First-principles data

crystal & symmetry & case & method & remark & result & measured \\
\hline
pyrite-type ruthenium disulfide & #205 & started as P1 & r2SCAN+rVV10 & doubtful: it includes the strain energy of another functional's geometry & energy difference ΔE vs. the pyrite-type (Pa-3) polymorph -0.010 meV/atom & - \\
TaNi3 & Pmmn & +1.5% uniaxial strain along [001], other dimensions held & SevenNet-0 (machine-learned potential) & - & E_strain 2.603 meV/atom; uniaxial normal stress (compression negative) 4.429 GPa & - \\
GeSiO4 & Cmmm & +2% uniaxial strain along [001], other dimensions held & PBE+D3(BJ) & - & calculated minimum direct band gap 2.601 eV & - \\
NbTa2Se2Te4 & #8 & +1.5% uniaxial strain along [001] & r2SCAN+rVV10 & - & calculated bandgap 0.00 eV & - \\
HfZrO4 (HZO) & #7 & +0.8% biaxial strain in the (001) plane & PET-OMAD-S (machine-learned potential) & - & volume 11.2 Å3/atom & - \\
Na2Li3F5 & I4/mmm & +3% biaxial strain in the (001) plane & PW91 & - & calculated minimum direct band gap 6.736 eV & - \\
FeSb2S4 & #62 & at 3 GPa & PET-OMAD-S (machine-learned potential) & - & volume 18.2 Å3/atom & FeSb2S4 (Pnma) at ambient pressure: volume 21.77 Å³/atom (diffraction) \\
Zr3La4O12 & #148 & +1.6% biaxial strain in the (10-10) plane, other dimensions held & PET-MAD-S 1.6 (machine-learned potential) & - & E_strain 6.357 meV/atom; average in-plane stress (σxx + σyy)/2 (tensile > 0) 4.495 GPa & - \\
Pb3S2Se & #139 & - & LDA & - & elastic stiffness constant C44 20.86 GPa; νH 0.261; isotropic aggregate VP 3.637 km/s; transverse wave speed cT in a polycrystalline solid 2.068 km/s; Debye temperature ΘD from the average sound velocity 232.9 K & - \\
NbZr4CrN6 & #164 & on the lattice of CrTi4NbN6 & LDA & - & density of states within about 0.4 eV of the Fermi energy 0.315 states/eV per atom; spin polarization ratio near the Fermi energy 3.01 %; maximum spin magnetic moment on a single atom 1.581 μ_B & - \\
AuSbSSe & Amm2 & at 2 GPa & PW91 & - & density of states within about 0.2 eV of the Fermi energy 0.236 states/eV per atom; Fermi-surface average of vF 8.050 10⁵ m/s & - \\
delta-WN & P-6m2 & +1.2% uniaxial strain along [1-100] & PBEsol & - & wavenumber of the lowest-lying optical phonon at the Brillouin zone centre (negative if imaginary) 473.6 1/cm & - \\
TiHf3O8 & #115 & - & MACE-MPA-0+D3(BJ) (machine-learned potential) & - & volume 10.7 Å3/atom & - \\
GeSi3 & Pmn21 & +3% biaxial strain in the (010) plane & PBEsol & - & wavenumber of the lowest-lying optical phonon at the Brillouin zone centre (negative if imaginary) 95.43 1/cm & - \\
L12-ordered PtFe3 & - & +2% biaxial strain in the (001) plane, other dimensions held & PBE & - & magnetic moment per atom 2.13 Bohr magnetons per atom & unstrained PtFe3 (Cu3Au (L1_2) type, ordered, Pm-3m): saturation moment per atom 2.2 μB (extrapolated to 0 K, magnetization) \\
WNbS2Te2 & - & 2D form, +0.5% biaxial strain in its plane & MS2 & doubtful & work function φ 4.98 eV & - \\
TiZrSr3O7 & #107 & - & rigid-ion Morse (force field) & - & elastic stiffness constant C44 52.98 GPa; νH 0.275; isotropic aggregate VP 6.821 km/s; transverse wave speed cT in a polycrystalline solid 3.801 km/s; Debye temperature ΘD from the average sound velocity 518.9 K & - \\
chalcopyrite CuInSe2 & I-42d & - & PBE+D4 & - & volume 24.7 Å3/atom & volume 24.30 Å³/atom (293 K, diffraction) \\
W4Se7Te & #156 & - & PBE & - & calculated bandgap 0.68 eV & - \\
perovskite-type rubidium niobate & #38 & -3% biaxial strain in the (001) plane & GW (G0W0 from PBE) & - & calculated minimum direct band gap 4.414 eV & - \\
Al2GaN3 & #36 & -0.8% biaxial strain in the (001) plane & PBEsol+D3(BJ) & - & calculated minimum direct band gap 3.509 eV & Al2GaN3 (alloy, P63mc): band gap 4.87 eV (film, optical transmittance and reflectance) \\
AlGa4ScN6 & #8 & - & PBEsol & doubtful & hole effective mass (harmonic mean over directions) 1.001 mₑ & - \\
NiFeMn & #156 & +3.6% shear strain between [0001] and [1-100] & WC & - & calculated bandgap 0.00 eV & - \\
Al3B3N4As2 & #156 & - & PBE+D3(BJ) & - & volume 12.6 Å3/atom & - \\